First-principles data

formula	space group	system	observed	functional	remark	result
MgRu2	Fd-3m	-	-	LDA	doubtful: it includes the strain energy of another functional's geometry	formation energy 0.23 eV/atom
rock-salt GeS	Fm-3m	-	GeS (Pnma): volume 20.48 Å³/atom (diffraction)	PET-OMat-S (machine-learned potential)	-	volume 20.1 Å³/atom
hcp Ru	P63/mmc	at 6 GPa	Ru (A3, P63/mmc) at ambient pressure: Debye temperature 580 K; Ru (hcp, P63/mmc) at ambient pressure: C44 185.3 GPa (single crystal, 173 K), Poisson's ratio 0.25 (298 K, annealed), longitudinal speed of sound 6530 m/s (293 K), transverse speed of sound 3740 m/s	PET-OMAD-S (machine-learned potential)	-	elastic constant C44 185.0 GPa; Poisson's ratio (Hill average) 0.256; longitudinal speed of sound in a polycrystal 6.963 km/s; transverse speed of sound in a polycrystal 3.988 km/s; elastic Debye temperature 559.9 K
tetragonal NbAl₃	I4/mmm	at the lattice parameters of CuAl₃	-	LDA	doubtful	density of states within about 0.2 eV of the Fermi level 0.132 states/eV per atom
orthorhombic NbWMo₂	Cmmm	-	-	PBEsol	-	density of states within about 0.2 eV of the Fermi level 0.449 states/eV per atom; mean Fermi velocity 7.225 10⁵ m/s; shear modulus (Hill average) 117.3 GPa; Young's modulus (Hill average) 306.6 GPa; Drude plasma energy (mean over directions) 7.301 eV; resistivity times mean free path, ρλ (mean over directions) 8.369 10⁻¹⁶ Ω m²
ZnO	-	under biaxial strain of +0.5% in the (0001) plane	unstrained ZnO (P63mc): volume 11.90 Å³/atom (293 K, diffraction)	Tersoff (force field)	-	volume 11.9 Å³/atom
CaSn2Sb2	P-3m1	-	-	PET-OMat-S (machine-learned potential)	-	volume 32.1 Å³/atom
hcp Mg	P6₃/mmc	-	volume 23.24 Å³/atom (diffraction)	PBE	-	volume 22.9 Å³/atom